DFT results

compound	symmetry	case	measured	functional	remark	result
AuNi7	Fm-3m	-	-	EAM (force field)	-	longitudinal sound velocity v_l (polycrystalline) 4.907 km/s; polycrystalline transverse sound velocity 2.531 km/s; θ_D from elastic constants 372.3 K
VMoTi2Si4	Pmm2	-	-	PBE	-	maximum distance from Ti to its first-shell neighbors 2.938 Å
InCu2AuSn2	I4mm	-	-	PET-OMat-S (machine-learned potential)	-	ΔH_f -0.03 eV atom⁻¹
ZnCdS2	P3m1	at the lattice parameters of CdZnSe2	-	PBEsol	-	Hill shear modulus 22.83 GPa; VRH Young's modulus 55.82 GPa; C11 63.05 GPa; C12 20.38 GPa; C13 14.02 GPa
iron(III) niobate (FeNbO4)	Cmmm	+2% biaxial (001) strain at constant perpendicular cell length	unstrained FeNbO4 (phase not stated): optical gap 2.05 eV (indirect, photoelectrolysis quantum efficiency)	PBEsol	not the ground state	calculated electronic band gap 0.00 eV
WSi3O8	C2	-1% uniaxial strain along [001]	-	PBEsol	-	maximum distance from W to its first-shell neighbors 1.873 Å; mean transverse strain ε_trans 0.080 %
BaZnF2Cl2	R-3m	-	-	PET-MAD-S 1.6+D3(BJ) (machine-learned potential)	-	ΔH_f -2.36 eV atom⁻¹
marcasite-type ruthenium diantimonide	-	-1% equibiaxial strain in (001)	unstrained RuSb2 (Pnnm): volume 21.05 Å³/atom (diffraction)	PBEsol	-	cell volume per atom 20.7 Å³ per atom
Cs6OCl4	R-3c	-	-	HSE06@PBE	-	calculated electronic band gap 3.34 eV
Si4GeSn3	Cmm2	-	-	r2SCAN	-	D(E) averaged from about 0.2 eV below to about 0.2 eV above E_F 0.016 states/eV per atom
VPd5Br2	-	sheet	-	PBEsol	-	magnetic moment per atom 0.12 μB per atom
BST50 (BaSrTi2O6)	Pm	under uniaxial strain of +1.5% in the [100] direction	-	PBE	-	a 4.095 Å; lattice constant b 3.955 Å; lattice parameter c 7.982 Å; ρ 5.352 g cm⁻³; ⟨d_NN⟩ 2.060 Å; minimum first-shell distance around Ti 1.846 Å
In3GaPSb3	Pmm2	+1.5% biaxial strain in the (001) plane	-	MACE-MPA-0 (machine-learned potential)	-	strain energy per atom 2.417 meV atom⁻¹; mean in-plane stress (negative in compression) 0.801 GPa
WIrO5	Amm2	-	-	PBE	-	cell volume per atom 13.4 Å³ per atom
Bi2Ga4Se6Te3	-	sheet, on the lattice of Bi2Sb4Se6Te3	-	PBE	-	IP 5.62 eV
magnesium metasilicate (MgSiO3)	Pnma	-	volume 8.12 Å³/atom (diffraction)	PET-OMat-S (machine-learned potential)	-	cell volume per atom 8.4 Å³ per atom